DFT results

Within AM05, Fe₆PtAu intermetallic (space group P4/mmm) (+1.5% strain applied along the [110] axis) is found to have a density of electronic states g(E) within roughly 0.2 eV on either side of the Fermi level of 1.014 states/eV per atom, an electron spin polarization in an energy window around EF of -64.64 % and a largest atomic spin magnetic moment of 2.625 μ_B.
Within optB88-vdW, hexagonal close-packed Ti is found to have a density of electronic states g(E) within roughly 0.2 eV on either side of the Fermi level of 1.097 states/eV per atom, a mean Fermi velocity ⟨vF⟩ of 2.538 10⁵ m/s, a modulus of rigidity (Hill average) of 42.86 GPa, an E_Hill of 114.5 GPa, an elastic tensor component C11 of 174.2 GPa and an elastic tensor component C12 of 88.93 GPa. Experiment gives Ti (P63/mmc) a shear modulus of 43 GPa (approximate), a Young's modulus of 107 GPa (α (hcp), 298 K), a C11 of 162 GPa (hcp alpha, single crystal, ultrasonic) and a C12 of 92 GPa (hcp alpha, single crystal, ultrasonic).
NbWO₄ (niobium tungsten oxide) (space group I-4m2) was studied in GGA-PBE, where its density of electronic states g(E) within roughly 0.2 eV on either side of the Fermi level equals 0.230 states/eV per atom.
Pt₄Pd₂Si₃ (platinum palladium silicide) (space group Amm2) (under +3.38% shear between [010] and [100]) was studied in AM05, where its density of electronic states g(E) within roughly 0.2 eV on either side of the Fermi level equals 0.230 states/eV per atom.
Within revPBE, TaVSe5 (space group I4mm) is found to have a density of electronic states g(E) within roughly 0.2 eV on either side of the Fermi level of 0.554 states/eV per atom, an electron spin polarization in an energy window around EF of 38.86 % and a largest atomic spin magnetic moment of 0.909 μ_B.
Within GGA-PBE, CdGeH₃F₃ (space group Pmmm) is found to have a density of electronic states g(E) within roughly 0.2 eV on either side of the Fermi level of 0.100 states/eV per atom.
Ba₃N (barium nitride) (space group P6₃/mcm) (-0.5% strain applied along the [0001] axis) was studied in GGA-PBE, where its density of electronic states g(E) within roughly 0.2 eV on either side of the Fermi level equals 0.770 states/eV per atom, its E_strained − E_unstrained equals 0.226 meV per atom and its σ (uniaxial, tension positive) equals -0.244 GPa.
CdCo₃O₄ (cadmium cobalt oxide) (space group Pm) was studied in GGA-PBE (remark: not the ground state), where its density of electronic states g(E) within roughly 0.2 eV on either side of the Fermi level equals 0.557 states/eV per atom, its electron spin polarization in an energy window around EF equals -94.83 % and its largest atomic spin magnetic moment equals 2.606 μ_B.